First-principles data

With r2SCANh, we obtain for Ni27MnO28 (C2/m) (remark: the magnetic order is undecided) a largest atom-resolved magnetic moment of 4.16 Bohr magnetons, a magnetization of 0.07 T and an energy of the lowest non-ferromagnetic order relative to the ferromagnetic state of -118 meV per magnetic atom. With r2SCAN meta-GGA, we obtain for tetragonal KNaLa₂V₂O₈ (No. 99) a largest atom-resolved magnetic moment of 0.67 Bohr magnetons, a magnetization of 0.00 T and an energy of the lowest non-ferromagnetic order relative to the ferromagnetic state of -70 meV per magnetic atom. Calculations on trigonal K₂Ba₅S₂ (No. 164) with r2SCAN+rVV10 yield a largest atom-resolved magnetic moment of 0.05 Bohr magnetons, a magnetization of 0.03 T and an unsigned degree of spin polarisation at E_F of 1 %. With r2SCAN meta-GGA, we obtain for monoclinic Ni₉Au₂O₁₃ (No. 8) a largest atom-resolved magnetic moment of 1.63 Bohr magnetons, a magnetization of 0.00 T, an unsigned degree of spin polarisation at E_F of 23 % and an energy of the lowest non-ferromagnetic order relative to the ferromagnetic state of -61 meV per magnetic atom. With r2SCAN meta-GGA, we obtain for cubic Mn₃AlC (No. 221) a largest atom-resolved magnetic moment of 2.96 Bohr magnetons, a magnetization of 0.00 T, an unsigned degree of spin polarisation at E_F of 0.00 % and an energy of the lowest non-ferromagnetic order relative to the ferromagnetic state of -16 meV per magnetic atom. Experimentally, Mn3AlC (Pm-3m) has an ordered moment of 1.25 μB (perovskite type, for Mn) and a saturation moment per atom of 0.726 μB (powder, 77 K, Faraday balance). With r2SCAN meta-GGA, we obtain for hexagonal Y₅AgBi₃ (No. 193) a largest atom-resolved magnetic moment of 0.33 Bohr magnetons, a magnetization of 0.09 T, an unsigned degree of spin polarisation at E_F of 6 % and an energy of the lowest non-ferromagnetic order relative to the ferromagnetic state of 5 meV per magnetic atom. Calculations on cubic Y₂Co₂O₇ (No. 227) with r2SCAN meta-GGA yield a largest atom-resolved magnetic moment of 0.94 Bohr magnetons, a magnetization of 0.00 T and an energy of the lowest non-ferromagnetic order relative to the ferromagnetic state of -9.5 meV per magnetic atom. Calculations on tetragonal Fe₃CuAl₄ (No. 123) with r2SCAN meta-GGA yield a largest atom-resolved magnetic moment of 2.32 Bohr magnetons, a magnetization of 0.00 T and an unsigned degree of spin polarisation at E_F of 0.00 %. With r2SCAN meta-GGA, we obtain for tetragonal Ta₂Co₃IrGa₂ (No. 115) a largest atom-resolved magnetic moment of 1.49 Bohr magnetons, a magnetization of 0.43 T, an unsigned degree of spin polarisation at E_F of 100 % and an energy of the lowest non-ferromagnetic order relative to the ferromagnetic state of 52 meV per magnetic atom. With r2SCAN meta-GGA, we obtain for tetragonal Ti₂IrO₆ (No. 136) a largest atom-resolved magnetic moment of 0.44 Bohr magnetons, a magnetization of 0.12 T, an unsigned degree of spin polarisation at E_F of 100 % and an energy of the lowest non-ferromagnetic order relative to the ferromagnetic state of 13 meV per magnetic atom. With r2SCAN meta-GGA, we obtain for cubic Co₂NbIn (No. 225) a largest atom-resolved magnetic moment of 1.23 Bohr magnetons, a magnetization of 0.40 T, an unsigned degree of spin polarisation at E_F of 95 % and an energy of the lowest non-ferromagnetic order relative to the ferromagnetic state of 29 meV per magnetic atom. Calculations on tetragonal MnIn₄As₅ (No. 82) with r2SCAN meta-GGA yield a largest atom-resolved magnetic moment of 3.93 Bohr magnetons, a magnetization of 0.17 T, an unsigned degree of spin polarisation at E_F of 100 % and an energy of the lowest non-ferromagnetic order relative to the ferromagnetic state of 70 meV per magnetic atom. With r2SCAN meta-GGA, we obtain for tetragonal UPt₆Ga (No. 123) a largest atom-resolved magnetic moment of 1.41 Bohr magnetons, a magnetization of 0.00 T, an unsigned degree of spin polarisation at E_F of 0.00 % and an energy of the lowest non-ferromagnetic order relative to the ferromagnetic state of -44 meV per magnetic atom. With r2SCAN meta-GGA, we obtain for tetragonal Fe₄Ge₂B (No. 140) a largest atom-resolved magnetic moment of 2.46 Bohr magnetons, a magnetization of 1.32 T, an unsigned degree of spin polarisation at E_F of 40 % and an energy of the lowest non-ferromagnetic order relative to the ferromagnetic state of 23 meV per magnetic atom. With r2SCAN meta-GGA, we obtain for orthorhombic Ni₂RuWRe₂O₁₁F (No. 38) (remark: the magnetic order is undecided) a largest atom-resolved magnetic moment of 1.58 Bohr magnetons, a magnetization of 0.18 T, an unsigned degree of spin polarisation at E_F of 100 % and an energy of the lowest non-ferromagnetic order relative to the ferromagnetic state of 4 meV per magnetic atom. Calculations on cubic Co₃Sc₂Si₃O₁₂ (No. 230) with r2SCAN+U (remark: the magnetic order is undecided) yield a largest atom-resolved magnetic moment of 2.71 Bohr magnetons, a magnetization of 0.00 T and an energy of the lowest non-ferromagnetic order relative to the ferromagnetic state of 0.0 meV per magnetic atom. Calculations on triclinic CrTi₂₃O₄₈ (No. 1) with r2SCAN meta-GGA (remark: the magnetic order is undecided) yield a largest atom-resolved magnetic moment of 1.60 Bohr magnetons, a magnetization of 0.03 T and an energy of the lowest non-ferromagnetic order relative to the ferromagnetic state of 0.0 meV per magnetic atom. Calculations on tetragonal Mn₃FeCo₄Sb₂ (No. 139) with r2SCAN meta-GGA (remark: the magnetic order is undecided) yield a largest atom-resolved magnetic moment of 3.75 Bohr magnetons, a magnetization of 1.55 T, an unsigned degree of spin polarisation at E_F of 12 % and an energy of the lowest non-ferromagnetic order relative to the ferromagnetic state of 2 meV per magnetic atom. Calculations on Lu2Mn2O7 (Fd-3m) with r2SCAN meta-GGA yield a largest atom-resolved magnetic moment of 2.57 Bohr magnetons, a magnetization of 0.59 T and an energy of the lowest non-ferromagnetic order relative to the ferromagnetic state of 1 meV per magnetic atom. When Lu2Mn2O7 (Fd-3m) is measured, the saturation moment per atom is 0.4727 μB (powder, 5 K, magnetization versus field). Calculations on orthorhombic ThMn₇Pt₂₃Au (No. 38) with r2SCAN meta-GGA yield a largest atom-resolved magnetic moment of 4.17 Bohr magnetons, a magnetization of 0.77 T, an unsigned degree of spin polarisation at E_F of 11 % and an energy of the lowest non-ferromagnetic order relative to the ferromagnetic state of 12 meV per magnetic atom. With r2SCAN meta-GGA, we obtain for cubic Mn₂₃B₆ (No. 225) (remark: the magnetic order is undecided) a largest atom-resolved magnetic moment of 3.58 Bohr magnetons, a magnetization of 0.24 T and an unsigned degree of spin polarisation at E_F of 35 %. Calculations on tetragonal Nb₂Mo₂MnBeAlSi (No. 127) with r2SCAN meta-GGA yield a largest atom-resolved magnetic moment of 2.91 Bohr magnetons, a magnetization of 0.00 T, an unsigned degree of spin polarisation at E_F of 0.00 % and an energy of the lowest non-ferromagnetic order relative to the ferromagnetic state of -32 meV per magnetic atom. Calculations on tetragonal Pt₂FeAl (No. 139) with r2SCAN meta-GGA yield a largest atom-resolved magnetic moment of 3.29 Bohr magnetons, a magnetization of 0.00 T, an unsigned degree of spin polarisation at E_F of 0.00 % and an energy of the lowest non-ferromagnetic order relative to the ferromagnetic state of -60 meV per magnetic atom. With r2SCAN meta-GGA, we obtain for rhombohedral Co₃CuGe₄ (No. 146) (remark: the magnetic order is undecided) a largest atom-resolved magnetic moment of 0.36 Bohr magnetons, a magnetization of 0.11 T, an unsigned degree of spin polarisation at E_F of 9 % and an energy of the lowest non-ferromagnetic order relative to the ferromagnetic state of 3 meV per magnetic atom. With r2SCAN meta-GGA, we obtain for triclinic ScHf₆TiN₁₀ (No. 2) a largest atom-resolved magnetic moment of 0.35 Bohr magnetons, a magnetization of 0.00 T and an energy of the lowest non-ferromagnetic order relative to the ferromagnetic state of -25 meV per magnetic atom. With r2SCAN meta-GGA, we obtain for Lu6Nb3C8 (P-31m) a largest atom-resolved magnetic moment of 0.04 Bohr magnetons, a magnetization of 0.04 T and an unsigned degree of spin polarisation at E_F of 12 %. With r2SCAN meta-GGA, we obtain for orthorhombic VRuSi (No. 62) a largest atom-resolved magnetic moment of 1.33 Bohr magnetons, a magnetization of 0.00 T, an unsigned degree of spin polarisation at E_F of 0.00 % and an energy of the lowest non-ferromagnetic order relative to the ferromagnetic state of -62 meV per magnetic atom. Calculations on trigonal Fe₂Pd₇ (No. 162) with r2SCAN meta-GGA yield a largest atom-resolved magnetic moment of 3.46 Bohr magnetons, a magnetization of 0.79 T, an unsigned degree of spin polarisation at E_F of 62 % and an energy of the lowest non-ferromagnetic order relative to the ferromagnetic state of 46 meV per magnetic atom. With r2SCAN+rVV10, we obtain for cubic Ti₃SnO (No. 221) a largest atom-resolved magnetic moment of 0.61 Bohr magnetons, a magnetization of 0.51 T, an unsigned degree of spin polarisation at E_F of 12 % and an energy of the lowest non-ferromagnetic order relative to the ferromagnetic state of 29 meV per magnetic atom. With r2SCAN meta-GGA, we obtain for triclinic Co₅Ni₂Pt₅ (No. 2) a largest atom-resolved magnetic moment of 2.22 Bohr magnetons, a magnetization of 1.05 T, an unsigned degree of spin polarisation at E_F of 62 % and an energy of the lowest non-ferromagnetic order relative to the ferromagnetic state of 31 meV per magnetic atom. Calculations on cubic HoNi₄Au (No. 216) with r2SCAN meta-GGA (remark: 4f moments left out) yield a largest atom-resolved magnetic moment of 0.41 Bohr magnetons, a magnetization of 0.19 T, an unsigned degree of spin polarisation at E_F of 69 % and an energy of the lowest non-ferromagnetic order relative to the ferromagnetic state of 7 meV per magnetic atom. With r2SCAN meta-GGA, we obtain for triclinic K₂NaSrCaY₃Mn₄O₁₆ (No. 1) (remark: the magnetic order is undecided) a largest atom-resolved magnetic moment of 2.39 Bohr magnetons, a magnetization of 0.41 T and an energy of the lowest non-ferromagnetic order relative to the ferromagnetic state of 0.0 meV per magnetic atom.